Calculated properties

| Crystal | Symmetry | Case | Theory | V/N [Å³ per atom] | experimental value |
|---|---|---|---|---|---|
| tetragonal ordered Zn2Ge0.5Si0.5O4 | I-4, tetragonal | - | DFT-PBEsol | 12 | - |
| tetragonal ordered Mg0.25Zn0.75Te | I-42m, tetragonal | +1.6% strain applied along the [110] axis | DFT-PBEsol | 29 | - |
| ZrTe2 | P-3m1 | - | vdW-DF2 | 36 | - |
| monoclinic VRe2As6 | P2/m, monoclinic | - | DFT-PBE | 18 | - |
| trigonal magnesium arsenide | - | - | SevenNet-0 (machine-learned potential) | 22 | Mg3As2 (Pn-3m): volume 22.70 Å³/atom (diffraction) |
| rhombohedral ordered GeZr0.5Ti0.5O3 | R3m, rhombohedral | - | SevenNet-0 (machine-learned potential) | 14 | - |
| orthorhombic GdRuGeSi | Immm, orthorhombic | - | PBE+U | 19 | - |
| monoclinic Bi2ZrWO8 | C2, monoclinic | (010) in-plane biaxial strain of +2.4% | MACE-MPA-0 (machine-learned potential) | 14 | - |